Q: What does HSE06 give for monoclinic europium orthosilicate (P2_1/c)?
A: The theoretical electronic band gap is 2.47 eV.
In experiments on Eu2SiO4 (P21/c), the band gap is 2.5 eV (295 K, optical absorption edge).

Task: estimate the r2SCAN+rVV10 result for rhombohedral SrLaZnGaSbAsO2 (R3m).
Answer: formation energy from the elements -1.81 eV per atom

Q: What does r2SCAN give for tetragonal beryllium silicate (I-4) (temperature: 300)?
A: The maximum directional lattice thermal conductivity at room temperature from the Boltzmann transport equation with r2SCAN is 85.87 W/m·K, the average lattice thermal conductivity κL at room temperature without isotope scattering (Boltzmann transport equation, r2SCAN) is 84.36 W/m·K, the four-phonon scattering rate of heat-carrying phonons normalized to their total rate at room temperature (Boltzmann equation, r2SCAN functional) is 1.6 %, the cutoff MFP giving half of the total lattice thermal conductivity at room temperature by the BTE with the r2SCAN meta-GGA is 98.2 nm, the r2SCAN-BTE κl ∥ a at room temperature is 85.87 W/m·K and the BTE-calculated b-direction phonon thermal conductivity κph at room temperature in r2SCAN is 85.87 W/m·K.

Q: What does r2SCAN+rVV10 with independent particles and HSE06's gap, at 589 nm give for Zn2SnS2Cl4 (P-4m2)?
A: The birefringence at 589 nm (if below the direct band gap) is 0.007 and the refractive index at 589 nm (for photon energies below the direct gap) is 2.06.

Task: estimate the r2SCAN+rVV10 result for LiHoS2 (P-421m).
Answer: theoretical density 4.73 g cm⁻³ and formation energy ΔEcp relative to the most competing phases 50 meV atom⁻¹

Task: estimate the r2SCAN+rVV10 result for trigonal Si2P2O (P-3m1).
Answer: theoretical density 2.46 g cm⁻³, formation energy ΔEcp relative to the most competing phases 76 meV atom⁻¹ and atomisation energy per atom 4.88 eV per atom

Task: estimate the r2SCAN result for cubic TaFeRuIn (F-43m).
Answer: theoretical density 12.11 g cm⁻³, formation energy ΔEcp relative to the most competing phases 134 meV atom⁻¹, atomisation energy per atom 5.45 eV per atom and total density of states (TDOS) at EF 0.69 per eV per atom

Q: What does r2SCAN give for orthorhombic NaBeB3O6 (Pna2_1)?
A: The high-frequency dielectric constant ε∞ is 2.33, the min ω_opt(Γ) is 60 cm⁻¹, the ω_max(Γ) with LO–TO splitting is 1585 cm⁻¹ and the average frequency ω_avg of the polar lattice vibrations is 147 cm⁻¹.

Q: What does r2SCAN give for AgMnSe2 (R3m)?
A: The FM stabilisation energy against the most favourable competing order is 40 meV per magnetic atom.

Q: What does Boltzmann equation in PET-OMat, on a structure that the potential relaxed and DFT didn't give for CuPtO2 (I-4m2) (temperature: 300, grain: 50)?
A: The direction-averaged lattice thermal conductivity at room temperature from the phonon BTE with a machine-learning interatomic potential is 12.66 W/m·K, the MLIP-BTE lattice thermal conductivity κL in the best-conducting direction at room temperature is 16.53 W/m·K, the lattice thermal conductivity along the least conductive direction at room temperature (BTE, machine-learned potential) is 10.73 W/m·K, the lattice thermal conductivity anisotropy ratio κ_max/κ_min at room temperature (BTE, machine-learned potential) is 1.54, the Tr(κL)/3 of the isotope-pure crystal at room temperature from the phonon Boltzmann equation with an ML interatomic potential is 12.78 W/m·K and the average phonon linewidth-to-frequency ratio at room temperature from the Boltzmann transport equation with a machine-learned interatomic potential is 1.03 %.

Task: estimate the r2SCAN result for orthorhombic Y2HfO2N2 (Pbam).
Answer: theoretical density 7.49 g cm⁻³ and atomisation energy per atom 7.02 eV per atom

Q: What does r2SCAN give for orthorhombic AgCd2GaPo4 (Pmn2_1)?
A: The formation energy from the elements is -0.25 eV per atom.